With DFT-PBE, we obtain for PbGe [F-43m] (remark: without LO-TO splitting) a highest optical phonon frequency at Γ of 167 cm^-1.
Calculations on AlSb [F-43m] with DFT-PBEsol (remark: without LO-TO splitting) yield a highest optical phonon frequency at Γ of 312 cm^-1. Measurements on it find a highest zone-centre phonon of 319 cm⁻¹ (infrared reststrahlen reflectivity).
Calculations on AlAsGaSb [#156] (+1.6% biaxial strain parallel to (0001)) with PBE+D3(BJ) (remark: without LO-TO splitting) yield a highest optical phonon frequency at Γ of 314 cm^-1.
Calculations on AlAs2In2Sb [#156] with SevenNet-0 (machine-learned potential) (remark: without LO-TO splitting) yield a highest optical phonon frequency at Γ of 306 cm^-1.
Calculations on wurtzite copper monochloride (+1% [1-100] uniaxial strain) with PBE+D3(BJ) (remark: without LO-TO splitting) yield a highest optical phonon frequency at Γ of 270 cm^-1. When unstrained CuCl (F-43m) is measured, the highest zone-centre phonon is 166 cm⁻¹ (4.2 K, inelastic neutron scattering).
Calculations on Ba2O6SnTi [#123] with DFT-PBE (remark: without LO-TO splitting) yield a highest optical phonon frequency at Γ of 685 cm^-1.
Calculations on As3Ga4P [#25] with GFN1-xTB (tight binding) (remark: without LO-TO splitting) yield a highest optical phonon frequency at Γ of 306 cm^-1.
Calculations on PbLaNi2S6 [Fm-3m] with DFT-PBE (remark: without LO-TO splitting) yield a highest optical phonon frequency at Γ of 369 cm^-1.
With PET-OMat-S+D3(BJ) (machine-learned potential), we obtain for BIn3N4 [#36] (remark: without LO-TO splitting) a highest optical phonon frequency at Γ of 729 cm^-1.
With CHGNet 0.3.0 (machine-learned potential), we obtain for SnSi3Ge4 [Amm2] (-3% biaxial strain in the (001) plane, other dimensions held) (remark: without LO-TO splitting) a highest optical phonon frequency at Γ of 322 cm^-1.
With PET-OMAD-S (machine-learned potential), we obtain for Cd2HgSeTe2 [#119] (remark: without LO-TO splitting) a highest optical phonon frequency at Γ of 164 cm^-1.
Calculations on Ge3Sb5 [P4mm] with PET-MAD-S 1.6 (machine-learned potential) (remark: without LO-TO splitting) yield a highest optical phonon frequency at Γ of 187 cm^-1.
Calculations on hexagonal-diamond Ge [P63/mmc] (+1.5% shear strain between [1-100] and [0001]) with PET-OMAD-S (machine-learned potential) (remark: without LO-TO splitting) yield a highest optical phonon frequency at Γ of 285 cm^-1. In experiments on unstrained Ge (4-layer polytype, P63/mmc), the highest zone-centre phonon is 299 cm⁻¹ (powder, Raman).
With PET-OMAD-S+D3(BJ) (machine-learned potential), we obtain for a two-dimensional (2D) nanosheet of zirconium disulphide (uniaxial strain of -1.5% parallel to the shortest primitive vector) (remark: without LO-TO splitting) a highest optical phonon frequency at Γ of 346 cm^-1.
Calculations on rutile tin(IV) oxide (applied [001]–[100] shear of +2.4%) with rigid-ion Morse (force field) (remark: without LO-TO splitting) yield a highest optical phonon frequency at Γ of 858 cm^-1. Experiment gives unstrained SnO2 (P42/mnm) a highest zone-centre phonon of 781 cm⁻¹ (Raman).
Calculations on PtSe4Zr [#13] (-0.5% biaxial strain parallel to (100)) with PBE+D3(BJ) (remark: without LO-TO splitting) yield a highest optical phonon frequency at Γ of 260 cm^-1.
Calculations on Co2NiRuSi8 [#47] with PET-OMat-S (machine-learned potential) (remark: without LO-TO splitting) yield a highest optical phonon frequency at Γ of 370 cm^-1.
Calculations on LuSc2AlN4 [I-4m2] with PET-MAD-S 1.6 (machine-learned potential) (remark: without LO-TO splitting) yield a highest optical phonon frequency at Γ of 641 cm^-1.
Calculations on AgAlCu2 [#216] with SevenNet-0 (machine-learned potential) (remark: without LO-TO splitting) yield a highest optical phonon frequency at Γ of 240 cm^-1.
Calculations on B8 aluminum monophosphide (+1% biaxial strain parallel to (0001)) with DFT-PBE (remark: without LO-TO splitting) yield a highest optical phonon frequency at Γ of 443 cm^-1.
With PET-OMat-S+D3(BJ) (machine-learned potential), we obtain for As2In3P [#186] (remark: without LO-TO splitting) a highest optical phonon frequency at Γ of 312 cm^-1.
Calculations on Al2GaInN4 [#156] with DFT-PBE (remark: without LO-TO splitting) yield a highest optical phonon frequency at Γ of 782 cm^-1.
Calculations on zinc germanium dinitride [#46] with PET-OMAD-S (machine-learned potential) (remark: without LO-TO splitting) yield a highest optical phonon frequency at Γ of 866 cm^-1. In experiments on ZnGeN2 (Pna21), the highest zone-centre phonon is 785.9 cm⁻¹ (single crystal, polarized micro-Raman).
With DFT (LDA), we obtain for GaInS2 [#187] (remark: without LO-TO splitting) a highest optical phonon frequency at Γ of 350 cm^-1.
With DFT-PBEsol, we obtain for CdTe2Zn [#160] (remark: without LO-TO splitting) a highest optical phonon frequency at Γ of 176 cm^-1.
With SevenNet-0+D3(BJ) (machine-learned potential), we obtain for scheelite-type hafnium(IV) silicate [#88] (remark: without LO-TO splitting) a highest optical phonon frequency at Γ of 851 cm^-1. Experiment gives HfSiO4 (I41/amd) a highest zone-centre phonon of 1022 cm⁻¹ (powder, Raman spectroscopy).
With DFT-PBEsol, we obtain for HgMgS2 [#160] (remark: without LO-TO splitting) a highest optical phonon frequency at Γ of 329 cm^-1.
Calculations on beta-tin elemental silicon with MACE-MPA-0 (machine-learned potential) (remark: without LO-TO splitting) yield a highest optical phonon frequency at Γ of 256 cm^-1. In experiments on Si (diamond cubic, Fd-3m), the highest zone-centre phonon is 520 cm⁻¹ (single crystal, micro-Raman).
Calculations on TlZr3 [#223] with DFT-PBEsol (remark: without LO-TO splitting) yield a highest optical phonon frequency at Γ of 245 cm^-1.
With revPBE, we obtain for beta-potassium bismuth disulfide (remark: without LO-TO splitting) a highest optical phonon frequency at Γ of 240 cm^-1.
With DFT-PBEsol, we obtain for NaLaZr2O6 [Imm2] (remark: without LO-TO splitting) a highest optical phonon frequency at Γ of 780 cm^-1.
With DFT (LDA), we obtain for SeTeZn2 [#156] (+0.75% biaxial strain parallel to (11-20)) (remark: without LO-TO splitting) a highest optical phonon frequency at Γ of 218 cm^-1.